Calculated properties

With r2SCAN+rVV10, we obtain for Be<sub>4</sub>PoTe<sub>3</sub> [R3m, No. 160] a V/N of 23.1 Å3/atom.
With r²SCAN, we obtain for Hf<sub>3</sub>CN [R-3, No. 148] a V/N of 14.2 Å3/atom.
Calculations on rhombohedral SmOF with r²SCAN yield a V/N of 14.2 Å3/atom.
When LiI (Fm-3m) is measured, the volume is 27.00 Å³/atom (diffraction). Calculations on LiI [P4/nmm, No. 129] with r2SCAN+D4 yield a V/N of 27.6 Å3/atom.
Calculations on DyTbTe<sub>2</sub> [R-3m, No. 166] with r²SCAN yield a V/N of 29.1 Å3/atom.
With r2SCAN+rVV10, we obtain for TlCu3In6SnTe13 [R3] a V/N of 33.4 Å3/atom.
With r²SCAN, we obtain for Zr<sub>2</sub>B<sub>2</sub>C [R-3m, No. 166] a V/N of 11.4 Å3/atom.
Calculations on PbMgBaSb [P-3m1, No. 164] with optB86b-vdW yield a V/N of 34.0 Å3/atom.
With HSEsol, we obtain for VLiO<sub>3</sub> [R3c, No. 161] a V/N of 9.2 Å3/atom.
With r2SCAN+rVV10, we obtain for AlRuMgB<sub>6</sub> [Pbam, No. 55] a V/N of 9.0 Å3/atom.
With r²SCAN, we obtain for NiSn2 [Fm-3m] a V/N of 20.1 Å3/atom.
Calculations on V5P3N [P63/mcm] with r²SCAN yield a V/N of 11.4 Å3/atom.